Computed values

Within MACE-MPA-0 (machine-learned potential), Mo5RuGe2 (space group P-4m2, No. 115) is found to have a lowest q = 0 optical phonon frequency ν_opt (minus sign if imaginary) of 87.60 cm-1.
Within PET-OMat-S (machine-learned potential), SrPdAl3 (space group I4mm, No. 107) is found to have a lowest q = 0 optical phonon frequency ν_opt (minus sign if imaginary) of 102.0 cm-1.
cadmium silicon phosphide chalcopyrite (-0.75% isotropic strain within the (001) plane) was studied in DFT-PBEsol, where its hole effective mass (harmonic mean over directions) equals 0.269 m_e, its E(ε) − E(0) equals 0.844 meV atom⁻¹ and its average of the two in-plane principal stresses (tension taken as positive) equals -0.795 GPa. In the lab, unstrained CdSiP2 (chalcopyrite, I-42d) shows a hole mass of 0.7 m_e.
Cu3As (space group Pm-3n) was studied in DFT (r2SCAN), where its volume per atom equals 13.0 Å^3/atom. Measurements on Cu3As (P-3c1) find a volume of 13.48 Å³/atom (diffraction).
Within DFT (r2SCAN), Mg6SiGe3 (space group Amm2) is found to have a volume per atom of 19.5 Å^3/atom.
Ca3Ag2Sn2P4 (space group P-3m1, No. 164) was studied in TM, where its electronic density of states near the Fermi level (within about 0.4 eV) equals 0.147 states/eV per atom.
Within DFT (r2SCAN), BaSr2ZnTe4 (space group P2/m, No. 10) is found to have a formation energy per atom of -1.45 eV atom⁻¹.
V4ZnC2As (space group P-6m2, No. 187) (+1.5% uniaxial deformation along [11-20]) was studied in PBEsol+DMFT, where its largest long-lived d-shell local moment in the paramagnetic state equals 0.153 μB, its largest equal-time local magnetic moment of any d shell equals 1.815 μB and its ratio of the quasiparticle effective mass to the band mass equals 1.223.
Fe6InSb (space group P4/mmm, No. 123) was studied in DFT (r2SCAN), where its volume per atom equals 14.0 Å^3/atom.
Fe4PtNi (space group Cmmm, No. 65) (-1.6% isotropic strain within the (001) plane) was studied in DFT-PBEsol, where its magnetic moment per atom equals 1.85 μB/atom.
Within DFT (LDA), UNiP2 (space group P4/nmm, No. 129) (+0.5% isotropic strain within the (001) plane) is found to have an electronic density of states near the Fermi level (within about 0.2 eV) of 1.356 states/eV per atom, a degree of spin polarisation around EF of 62.31 % and a largest local spin magnetic moment μ_spin of 0.911 μB.
W3Nb3Pt2 (space group Pmm2, No. 25) was studied in DFT-PBEsol, where its computed band gap Eg equals 0.00 eV.
SrPd2In (space group P6_3/mmc, No. 194) was studied in SevenNet-l3i5 (machine-learned potential) (remark: without LO-TO splitting), where its maximum zone-center phonon frequency (no LO-TO splitting) equals 151 cm-1.
Within DD-RSH-CAM, cesium hexafluoroosmate(V) (space group R-3m, No. 166) (+0.5% uniaxial deformation along [1-100]) is found to have a largest local spin magnetic moment μ_spin of 2.559 μB.
HfTiPd2Ge4 (space group P4mm, No. 99) (constrained to the HfTiNi2Ge4 lattice) was studied in DFT (r2SCAN), where its bulk modulus equals 184 GPa.
Within hybrid DFT (HSE06), In3AlGaP2As3 (space group Pm, No. 6) (-0.8% uniaxial deformation along [001]) is found to have a volume per atom of 25.0 Å^3/atom.
Within HSE06+D3, Bi4As2Se3 (space group P-3m1, No. 164) is found to have a volume per atom of 27.9 Å^3/atom.
CrRh2Te4 (space group C2/m, No. 12) was studied in DFT-PBEsol, where its minimum first-shell distance around Rh equals 2.632 angstrom and its first-shell Rh bond distance (max.) equals 2.762 angstrom.
UNi2P2O10 (space group P-1, No. 2) was studied in DFT-PBEsol, where its formation energy per atom equals -2.09 eV atom⁻¹.
Within vdW-DF2, bismuth(III) selenide (space group C2/m, No. 12) is found to have a volume per atom of 33.7 Å^3/atom. Measurements on Bi2Se3 (R-3m) find a volume of 28.38 Å³/atom (diffraction).
Within SevenNet-l3i5 (machine-learned potential), In2SiO (space group I-42d, No. 122) is found to have a formation energy per atom of -0.36 eV atom⁻¹.
Within LAK, Cs5LiSbAs (space group R3m, No. 160) is found to have an average electron effective mass of 0.21 m_e.
FeCo9Ni2 (space group P3m1, No. 156) was studied in PET-OMat-S (machine-learned potential), where its Voigt–Reuss–Hill shear modulus equals 84.98 GPa, its isotropic Young's modulus in the Voigt–Reuss–Hill (VRH) scheme equals 215.3 GPa, its elastic constant C11 equals 285.7 GPa, its elastic constant C12 equals 114.0 GPa, its elastic constant C13 equals 68.56 GPa and its elastic constant C33 equals 312.5 GPa.
C6H4N2O4 (space group P2_1/c, No. 14) was studied in rVV10, where its computed band gap Eg equals 2.31 eV.